DFT results

| Crystal | Space group | Method | Remark | Result | experiment |
|---|---|---|---|---|---|
| Li6Co2OF11 | P1 | HSE06 hybrid DFT | - | computed least direct gap 3.17 eV | - |
| Na6O6RbSb | R-3m | r2SCAN meta-GGA | - | computed least direct gap 2.51 eV; computed band gap with spin-orbit coupling 2.51 eV | - |
| CrKO4Tl | Cmcm | HSE06 hybrid DFT | - | computed least direct gap 2.85 eV; computed band gap with spin-orbit coupling 2.78 eV; computed least direct gap with spin-orbit coupling 2.81 eV | - |
| BrClNpSe2 | P-1 | HSE06 hybrid DFT | - | computed least direct gap 1.63 eV | - |
| GeO6PdRu | P4_2nm | HSE06 hybrid DFT | - | computed least direct gap 1.83 eV | - |
| AgBi2NpO8 | P-1 | r2SCAN meta-GGA | - | computed least direct gap 0.84 eV; computed band gap with spin-orbit coupling 0.30 eV | - |
| Ba2CuFe2F14 | C2/c | r²SCAN+U | - | computed least direct gap 0.07 eV | - |
| F6InLiTl | P312 | HSE06 hybrid DFT | - | computed least direct gap 1.50 eV | - |
| Cr2IO4P | P2_1/c | HSE06 hybrid DFT | - | computed least direct gap 3.15 eV; computed band gap with spin-orbit coupling 3.09 eV | - |
| open-framework Si (Si24) | - | r2SCAN meta-GGA | - | computed least direct gap 1.26 eV | smallest direct gap 1.51 eV (single crystal, optical absorption) |
| Cu2Li14S9 | P-3 | HSE06 hybrid DFT | - | computed least direct gap 0.79 eV | - |
| GdMo2O8Rb | P-3m1 | HSE06 hybrid DFT | - | computed least direct gap 5.54 eV | - |
| CeCl6Tl2 | P2_1/c | HSE06 hybrid DFT | - | computed least direct gap 2.58 eV; computed band gap with spin-orbit coupling 2.45 eV; computed least direct gap with spin-orbit coupling 2.45 eV | - |
| AgCuF6Ga | C2/c | HSE06 hybrid DFT | - | computed least direct gap 3.41 eV | - |
| Ag2CuKSe2 | C2/m | r2SCAN meta-GGA | - | computed least direct gap 0.16 eV | - |
| CuInZrSe3 | P21/m | r2SCAN meta-GGA | - | computed least direct gap 0.61 eV | - |
| DyCoH6 | R-3m | HSE06 hybrid DFT | 4f levels left out | computed least direct gap 3.49 eV | - |
| Tl-2201 (Ba2CuO6Tl2) | I4/mmm | HSE06 hybrid DFT | - | computed least direct gap 1.32 eV | - |
| Cr3Mn3Nb2O16 | P1 | HSE06 hybrid DFT | - | computed least direct gap 1.98 eV | - |
| La2O6Se | C2/c | GW (G0W0@r²SCAN) | - | computed least direct gap 6.13 eV; quasiparticle weight at valence top 0.77; quasiparticle weight at conduction bottom 0.82; computed band gap with spin-orbit coupling 5.94 eV; computed least direct gap with spin-orbit coupling 6.10 eV | - |
| Cl3H4NYb | R3 | HSE06 hybrid DFT | - | computed least direct gap 2.73 eV; computed band gap with spin-orbit coupling 2.08 eV; computed least direct gap with spin-orbit coupling 2.09 eV | - |
| C2CeO6Rb | C2/c | HSE06 hybrid DFT | - | computed least direct gap 4.41 eV | - |
| Al3Ca2O13Si3 | P2_1/m | HSE06 hybrid DFT | - | computed least direct gap 1.83 eV | - |
| C15H15FN2OS | Cc | r²SCAN+rVV10 | - | computed least direct gap 2.62 eV | - |
| Ba3MgO9Sb2 | P-3m1 | HSE06 hybrid DFT | - | computed least direct gap 2.54 eV; computed band gap with spin-orbit coupling 2.43 eV; computed least direct gap with spin-orbit coupling 2.50 eV | - |
| Br4CeH2U | P-6m2 | HSE06 hybrid DFT | - | computed least direct gap 2.41 eV | - |
| Br6CdPuRb | P-31c | HSE06 hybrid DFT | - | computed least direct gap 3.50 eV | - |
| Cs2F5Fe | P4/mmm | r²SCAN+U | - | computed least direct gap 3.58 eV | - |
| Cr3O9Sr4 | P1 | HSE06 hybrid DFT | - | computed least direct gap 2.37 eV | - |
| CuCo2(AsO4)2 | P-1 | HSE06 hybrid DFT | - | computed least direct gap 3.29 eV | - |
| NH4VO2(SO4)·3H2O | P2_1 | r²SCAN+rVV10 | - | computed least direct gap 3.31 eV | - |
| Tl3Bi2CrSe6 | C2/m | HSE06 hybrid DFT | - | computed least direct gap 1.20 eV; computed band gap with spin-orbit coupling 0.55 eV | - |